EuTaO2N in Pmma, #51 by DFT-r2SCAN -> largest local moment 6.70 Bohr magnetons, saturation magnetic polarisation Js 1.24 T, unsigned degree of spin polarisation at EF 80 %, magnetic energy difference ΔE = E_other − EFM (lowest-energy other order) 0.0 meV per magnetic atom
MgMnGe in P4/nmm by DFT-PBE -> largest local moment 2.06 Bohr magnetons, saturation magnetic polarisation Js 0.00 T, unsigned degree of spin polarisation at EF 0.0 %, magnetic energy difference ΔE = E_other − EFM (lowest-energy other order) -11 meV per magnetic atom; vs expt.: ordered moment = 3.3 μB (powder, for Mn, 2 K, neutron diffraction)
CoThN2 in P4/mmm by DFT-r2SCAN -> largest local moment 1.15 Bohr magnetons, saturation magnetic polarisation Js 0.00 T, unsigned degree of spin polarisation at EF 0.0 %, magnetic energy difference ΔE = E_other − EFM (lowest-energy other order) -23 meV per magnetic atom
Ce3GaAlSi4 in Amm2, #38 by DFT-r2SCAN (remark: the magnetic order is undecided) -> largest local moment 0.94 Bohr magnetons, saturation magnetic polarisation Js 0.06 T, unsigned degree of spin polarisation at EF 8 %, magnetic energy difference ΔE = E_other − EFM (lowest-energy other order) -10 meV per magnetic atom